1. La3Ni (space group Pnma, No. 62): OFR2 electronic density of states near the Fermi level (within about 0.4 eV) 1.248 states/eV per atom
2. Cs2OsO4 (space group I-42m, No. 121): PBEsol0 calculated electronic band gap 3.39 eV
3. BiGaO3 (space group Pmc2_1, No. 26): MACE-MPA-0+D3(BJ) (machine-learned potential) (remark: without LO-TO splitting) highest Γ-point phonon frequency 626 cm-1
4. PtPd3Bi8 (space group R-3, No. 148): optB86b-vdW calculated electronic band gap 0.00 eV
5. SrMo2Si2C (space group P4/mmm, No. 123): HSE06 electronic density of states near the Fermi level (within about 0.4 eV) 0.278 states/eV per atom
6. Y4AuAl3 (space group P4/mmm, No. 123): r2SCAN cell parameter a 3.606 Å, c 14.41 Å, ρ_calc 5.613 g/cm^3, mean nearest-neighbor separation 3.110 Å, shortest interatomic distance d_min 3.099 Å
7. MgBe2Zn2S5 (space group R3m), Al substituting for Zn (site 2 of 2), 1 in 6: r2SCAN+D4 (remark: doubtful: it includes the strain energy of another functional's geometry) substitution energy 1.48 eV
8. Cd3ZnS2Se2 (space group Amm2, No. 38), neutral V(Se), relative to the pure elements, supercell of 32 atoms: r2SCAN (remark: doubtful: it includes the strain energy of another functional's geometry) ΔEf 2.82 eV
9. Ti3Nb2Ru5(101) (space group P4/mmm, No. 123), d_slab = 6.0 Å: PBEsol E_surf 3.03 J/m²
10. ordered Sn0.5Si2.5N4 (space group Pm, No. 6), neutral V(Si) (site 2 of 5), supercell size: 28 atoms: PBEsol calculated largest eigenvalue gap in the neighborhood of the Fermi level 1.727 eV, calculated energy gap between occupied and unoccupied states 1.727 eV
11. TaNbCo(110) (space group Fmmm, No. 69), d_slab = 6.4 Å: r2SCAN E_surf 2.89 J/m²
12. Ir3CuZn4(100) (space group I4/mmm, No. 139), d_slab = 6.3 Å: SG4 work function 4.89 eV
13. YCo2Ge2(100) (space group I4/mmm, No. 139), d_slab = 7.8 Å: HSE06 (remark: doubtful: it includes the strain energy of another functional's geometry) E_surf 2.09 J/m²
14. Ti3Cr2Si3 (space group P63/mcm), neutral H interstitial, 32-atom cell, from the pure elements: mBEEF (remark: doubtful: it includes the strain energy of another functional's geometry) ΔEf -0.36 eV
15. magnesium carbodiimide (space group R-3m, No. 166), Te(Mg), 1 out of 8: HSE06 calculated largest eigenvalue gap in the neighborhood of the Fermi level 2.440 eV, calculated energy gap between occupied and unoccupied states 2.440 eV
16. cubic trihafnium tetranitride (space group I-43d, No. 220), Ca(Hf), 1 out of 12: r2SCAN+rVV10 calculated largest eigenvalue gap in the neighborhood of the Fermi level 1.611 eV, calculated energy gap between occupied and unoccupied states 0.000 eV [observed: undoped Hf3N4 (I-43d): band gap 1.8 eV (at an unstated temperature, by x-ray absorption and emission)]
17. ZrMn4In (space group F-43m, No. 216), W(Zr), 1 out of 4: r2SCAN+rVV10 electronic density of states near the Fermi level (within about 0.4 eV) 0.947 states/eV per atom, DOS spin polarization near EF -18.57 %, M_tot per cell 35.1 μB, maximum atom-resolved spin moment 3.218 μB
18. CrAl (space group Imma, No. 74), neutral Al(Cr), supercell size: 36 atoms: PBEsol electronic density of states near the Fermi level (within about 0.4 eV) 0.748 states/eV per atom, DOS spin polarization near EF -2.35 %, M_tot per cell 1.23 μB, maximum atom-resolved spin moment 0.807 μB
19. Ni5Al3(100) (space group Pbam, No. 55), d_slab = 4.9 Å: HSE06 work function 4.43 eV
20. PbO (space group P4/nmm), Ta substituting for Pb, 25% Ta: HSE06 calculated largest eigenvalue gap in the neighborhood of the Fermi level 1.584 eV, calculated energy gap between occupied and unoccupied states 0.000 eV [observed: undoped PbO (tetragonal alpha-PbO, P4/nmm): band gap 1.9 eV (optical measurement)]
21. MoPt2 (space group Immm), (001) surface, 12.4 Å film: PBEsol electronic density of states near the Fermi level (within about 0.2 eV) 0.839 states/eV per atom
22. Au2Ag6Sb(010) (space group Immm, No. 71), d_slab = 13.0 Å: PBEsol E_surf 1.03 J/m²
23. HfZrMo4O16 (space group C2, No. 5): evGW@r2SCAN calculated electronic band gap 5.32 eV
24. ZnRhF6 (space group R-3): r2SCAN cell parameter a 4.979 Å, c 13.66 Å, ρ_calc 4.795 g/cm^3, mean nearest-neighbor separation 1.931 Å, shortest interatomic distance d_min 1.919 Å
25. NiTa2F12 (space group P-1, No. 2), nanosheet, number of layers: 2: r2SCAN+rVV10 electron affinity (EA) 5.01 eV
26. WAl5 (space group P6322), Re substituting for W, 12.5% Re: PBEsol electronic density of states near the Fermi level (within about 0.4 eV) 0.204 states/eV per atom
27. Fe7Ni3, (100)-oriented film, ~13 Å slab cut parallel to {110} of the cubic parent structure, with Co occupying the outermost Fe sites: HSE06 electronic density of states near the Fermi level (within about 0.2 eV) 0.379 states/eV per atom, DOS spin polarization near EF -42.60 %, maximum atom-resolved spin moment 3.213 μB
28. WMoSi4C6 (space group P3m1), neutral C vacancy (site 5 of 6), 48-atom cell, from the pure elements: r2SCAN+SOC (remark: doubtful: it includes the strain energy of another functional's geometry) ΔEf 2.04 eV
29. NbIr (space group P4/mmm, No. 123), Pd(Nb), 1 out of 16: r2SCAN cell parameter a 2.865 Å, c 3.847 Å, mean dopant–neighbour distance over the 12 closest atoms 2.762 Å, volume change per atom -0.319 %
30. NaLiSeO4(100) (space group I-4, No. 82), d_slab = 5.3 Å: HSEsol calculated direct band gap 6.188 eV
31. Zr3TiN4 (space group I4/mmm), (100) surface, 4.5 Å film: optB88-vdW (remark: doubtful) electronic density of states near the Fermi level (within about 0.2 eV) 0.479 states/eV per atom
32. Sr2BiI, (11-20) film, about 10 Å thick (on the ordered crystal's own axes): BLYP valence band maximum below the vacuum level 2.86 eV